First-principles data

Crystal & Space group & System & expt. & Functional & Remark & Result \\
\hline
Si3CGe2 & P3m1 & at 8 GPa & - & GFN1-xTB (tight binding) & - & density of states N(E) averaged over approximately E_F ± 0.2 eV 0.131 states/eV per atom \\
Pt₃Si₄Ti & Pm & biaxially strained by +3% in the (001) plane, cell otherwise fixed & - & DFT-r2SCAN & - & density of states N(E) averaged over approximately E_F ± 0.2 eV 0.519 states/eV per atom \\
face-centered cubic lanthanum & - & - & C11 = 34.5 GPa (fcc, single crystal, 298 K, metastable fcc phase), C12 = 20.4 GPa (fcc, single crystal, 298 K, metastable fcc phase); La (4-layer polytype, P63/mmc): shear modulus = 14.3 GPa (CRC handbook value); La (P63/mmc): Young's modulus = 39 GPa (298 K) & DFT-PBE & - & density of states N(E) averaged over approximately E_F ± 0.2 eV 1.788 states/eV per atom; mean carrier speed at the Fermi energy 4.131 10⁵ m/s; isotropic shear modulus μ (Hill approximation) 13.27 GPa; Hill-averaged Young's modulus 34.19 GPa; single-crystal elastic constant C11 37.35 GPa; single-crystal elastic constant C12 21.64 GPa \\
ordered Si₀.₅Sn₀.₅ & Cm & - & - & DFT (LDA) & - & density of states N(E) averaged over approximately E_F ± 0.2 eV 0.042 states/eV per atom \\
zinc germanium arsenide & R3m & +3.6% shear deformation between [11̄00] and [0001] & - & DFT (LDA) & doubtful: the k-mesh, or the interpolation on it, may be too coarse & density of states N(E) averaged over approximately E_F ± 0.2 eV 0.166 states/eV per atom; mean carrier speed at the Fermi energy 4.693 10⁵ m/s \\
rock-salt niobium carbide & - & - & - & DFT-PBE & - & density of states N(E) averaged over approximately E_F ± 0.2 eV 0.370 states/eV per atom; mean carrier speed at the Fermi energy 8.032 10⁵ m/s \\
SrCuHfO4 & I4mm & at 7.5 GPa & - & DFT-PBEsol & - & density of states N(E) averaged over approximately E_F ± 0.2 eV 0.091 states/eV per atom \\
Br₃IPb₄Si & P4̄3m & at the lattice parameters of Ca₄SiIBr₃ & - & rSCAN & doubtful & density of states N(E) averaged over approximately E_F ± 0.2 eV 0.279 states/eV per atom \\
AsCs₂I₆Li & P4/mmm & - & - & PW91 & - & density of states N(E) averaged over approximately E_F ± 0.2 eV 0.336 states/eV per atom \\
HfSe₄V & - & freestanding sheet, uniaxial strain ε_xx = -1%, x ∥ shortest lattice vector & - & DFT-PBEsol & - & density of states N(E) averaged over approximately E_F ± 0.2 eV 0.447 states/eV per atom; spin polarisation in the vicinity of the Fermi level 69.10 %; maximum spin magnetic moment on a single atom 1.116 μB; strain-induced change in total energy 0.854 meV atom⁻¹; σ_2D (uniaxial, tensile positive) -0.689 N/m \\
zirconium ditelluride & P3̄m1 & 3 GPa & - & PBE+D3(BJ) & - & density of states N(E) averaged over approximately E_F ± 0.2 eV 0.360 states/eV per atom; mean carrier speed at the Fermi energy 5.820 10⁵ m/s; isotropic shear modulus μ (Hill approximation) 34.33 GPa; Hill-averaged Young's modulus 84.59 GPa; single-crystal elastic constant C11 93.98 GPa; single-crystal elastic constant C12 24.35 GPa \\
rock-salt lanthanum phosphide & Fm3̄m & at the lattice parameters of LaSe & - & DFT-PBEsol & doubtful & density of states N(E) averaged over approximately E_F ± 0.2 eV 0.089 states/eV per atom \\
MoN₂Zr & P3̄m1 & -3% biaxial strain parallel to (0001) & - & DFT-PBEsol & - & density of states N(E) averaged over approximately E_F ± 0.2 eV 0.275 states/eV per atom \\
Pt₂Si₃ & P3̄m1 & - & - & LDA (VWN) & - & density of states N(E) averaged over approximately E_F ± 0.2 eV 0.433 states/eV per atom \\
C₃GeSi₄ & P3m1 & - & - & DFT-PBE & - & density of states N(E) averaged over approximately E_F ± 0.2 eV 0.218 states/eV per atom \\
Al₂C₃Ti₅ & R3̄m & - & - & revTPSS & - & density of states N(E) averaged over approximately E_F ± 0.2 eV 0.310 states/eV per atom \\